LuAgSn (P63mc): calculated and measured properties

Lattice constant c. Measurements give 7.232 Å (Guinier X-ray powder diffraction). Calculations give 7.286 Å with r2SCAN.

Lattice constant a. Experiment gives 4.635 Å (Guinier X-ray powder diffraction). Calculations give 4.655 Å with r2SCAN.